First-principles data

crystal	symmetry	system	theory	remark	result	measured
Ga5P3As2	R3m	(11-20) surface, 5.9 Å film	HSE03	-	calculated minimum direct band gap 1.075 eV	GaP0.6As0.4 (alloy, F-43m): smallest direct gap = 2.16 eV (polycrystal, 1e+17 carriers per cm³, 300 K, electroreflectance)
BaSrHf2O6	P4/mmm	-	PBEsol	-	theoretical density 8.017 g/cm³; mean NN distance 2.232 Å; cell length a 5.835 Å; cell parameter along the c axis 4.124 Å; Hf–neighbour distance averaged over the 6 closest atoms 2.063 Å	-
δ′-NTi2	I4_1/amd, no. 141	(001) slab, 13.2 Å film	PET-OMat-S (machine-learned potential)	-	surface energy per unit area 1.85 J/m^2	-
S2Se2SnTa	P3m1, no. 156	-	LDA (VWN)	-	density of states within about 0.4 eV of the Fermi energy 0.318 states/eV per atom	-
AlGaN4Sc2	R3m, no. 160	neutral nitrogen vacancy (next to 6 Sc), 32-atom cell, from the pure elements	LDA	doubtful: it includes the strain energy of another functional's geometry	ΔEf 4.84 eV	-
δ-TiH2	Fm-3m	(110) surface, 10.8 Å film	PBEsol	-	density of states within about 0.2 eV of the Fermi energy 0.528 states/eV per atom	-
ZnCdSe2	R3m	(11-20) surface, 6.2 Å film	PET-OMat-S (machine-learned potential)	-	surface energy per unit area 0.28 J/m^2	-
Pt2GeSi	Pmc21	neutral Ge interstitial, 32-atom cell	r²SCAN	-	largest displacement of a host atom 2.281 Å	-
N3NbTa2	Pmc2_1, no. 26	neutral boron interstitial, 24-atom cell	WC	-	density of states within about 0.4 eV of the Fermi energy 0.245 states/eV per atom	-
CaCuP	P63/mmc	(11-20) surface, 6.0 Å film	PBEsol	-	calculated E_gap 0.50 eV	CaCuP (hexagonal, planar Cu-P sheets, P63/mmc): optical gap = 2.5 eV (film, optical transmission and reflection)
BaF7HPb3	Amm2, no. 38	-	HSE03	-	calculated E_gap 4.26 eV	-
Ag3As	P6_3/mmc, no. 194	(0001) slab, 4.8 Å film	RPBE	-	calculated E_gap 0.00 eV	-
IrO4Ti	-	(100)-cut slab, about 10 Å thick ({110} on the underlying tetragonal axes)	r²SCAN	-	work function Φ 6.00 eV	-
Ge2NiPt	Pmc2_1, no. 26	(010) slab, 18.2 Å film	LDA	-	work function Φ 5.04 eV	-
Si2N2O	Cmc21	(010) surface, 5.5 Å film	PBE+D4	doubtful: it includes the strain energy of another functional's geometry	surface energy per unit area 2.25 J/m^2	-
IrO2	-	(001)-cut slab, about 10 Å thick	PBE	-	work function Φ 4.93 eV	-
GeSiSn2	P3m1, no. 156	(11-20) slab, 6.4 Å film, hydrogen-capped	PET-OMat-S (machine-learned potential)	-	surface energy referenced to the bulk and molecular H2 0.100 J/m^2	-
AlIn5N6	P-4m2, no. 115	carbon substituting for nitrogen (site 3 of 3), 16.7% C	rSCAN	-	calculated ε(lowest unoccupied) − ε(highest occupied) 0.000 eV	-
CoNi	P4/mmm, no. 123	(110) slab, 5.2 Å film	PBEsol	-	mean NN distance 2.413 Å; vertical distance between the film's topmost and bottommost nuclei 3.395 Å; min. internuclear distance 2.409 Å	-
HgMg5SSe4Te	Cm, no. 8	-	PBEsol	-	theoretical density 4.080 g/cm³; mean NN distance 2.560 Å; cell length a 15.63 Å; cell parameter along the b axis 4.264 Å; cell parameter along the c axis 10.09 Å; β (conventional cell) 105.1 deg	-
3R-MoSe2	R3m, no. 160	atomically thin sheet, 4 layers	optB88-vdW	-	direction-averaged hole mass mh (harmonic mean) 0.963 m₀	-
Ge2As2O	Cmc21	-	PBE	doubtful	orientationally averaged electronic relative permittivity εr,∞ 12.15; polarization-averaged long-wavelength refractive index 3.486	-
Ge2Ta	-	(0001)-cut slab, about 9 Å thick, with As for the outermost Ge	PBE	-	density of states within about 0.2 eV of the Fermi energy 0.415 states/eV per atom	-
HfS4Sn	Imma, no. 74	(110) slab, 10.3 Å film	vdW-DF	doubtful: it includes the strain energy of another functional's geometry	surface energy per unit area 0.43 J/m^2	-